orthorhombic nickel monophosphide (Pbca, No. 61) / r²SCAN / V/N: 12.5 A^3/atom; vs measured: volume 12.72 Å³/atom (diffraction)
triclinic Rb(AsF3)(BF4) (P-1, No. 2) / r²SCAN / V/N: 17.3 A^3/atom
rhombohedral PbBi2Si2O8 (R-3m, No. 166) / r2SCAN+rVV10 / V/N: 12.5 A^3/atom
monoclinic Ba2CdZnS4 (Cm, No. 8) / r2SCAN+rVV10 / V/N: 25.8 A^3/atom
tetragonal Zr3P (I-4, No. 82) / r²SCAN / V/N: 19.8 A^3/atom
Sr2CaUO6 (P21/c) / r²SCAN / V/N: 15.2 A^3/atom
orthorhombic CaPdIn4 (Pmma, No. 51) / r²SCAN / V/N: 23.7 A^3/atom
Na2Pt2B (Pbam) / r²SCAN / V/N: 15.9 A^3/atom
monoclinic InAlS3 (Cc, No. 9) / HSE06+D3 / V/N: 22.2 A^3/atom
triclinic KSCl5 (P1, No. 1) / r²SCAN / V/N: 28.8 A^3/atom
tetragonal Hg6CdSb (I4/mmm, No. 139) / r²SCAN / V/N: 27.1 A^3/atom
tetragonal Rb2CrCl6 (I4/mmm, No. 139) / r2SCAN+rVV10 / V/N: 25.8 A^3/atom
hexagonal Li2ZnGe (P63/mmc, No. 194) / r²SCAN / V/N: 16.2 A^3/atom; vs measured: Li2ZnGe (F-43m): volume 14.28 Å³/atom (diffraction)
CoMnO3 (R-3) / r2SCAN+U / V/N: 9.7 A^3/atom
rhombohedral Ni4Ge3P9 (R3, No. 146) / r²SCAN / V/N: 15.4 A^3/atom
rhombohedral K3MoO3F3 (R3, No. 146) / r²SCAN / V/N: 17.0 A^3/atom
monoclinic Hg2SbF7 (P2/m, No. 10) / r2SCAN+D4 / V/N: 17.7 A^3/atom
orthorhombic Ti2WGe2 (Immm, No. 71) / r²SCAN / V/N: 16.2 A^3/atom
rhombohedral LiPt2Ga4 (R-3m, No. 166) / r²SCAN / V/N: 15.6 A^3/atom
trigonal barium fluoride (P-3m1, No. 164) / r2SCAN+rVV10 / V/N: 19.4 A^3/atom; vs measured: BaF2 (Fm-3m): volume 19.86 Å³/atom (diffraction)
orthorhombic TaPdAu (Ama2, No. 40) / r²SCAN / V/N: 16.3 A^3/atom
orthorhombic CsPdBr3 (Immm, No. 71) / r2SCAN+rVV10 / V/N: 36.1 A^3/atom
cubic Li2ZnAl (Fm-3m, No. 225) / r²SCAN / V/N: 14.6 A^3/atom
monoclinic CsHBr2 (C2/m, No. 12) / r²SCAN / V/N: 32.8 A^3/atom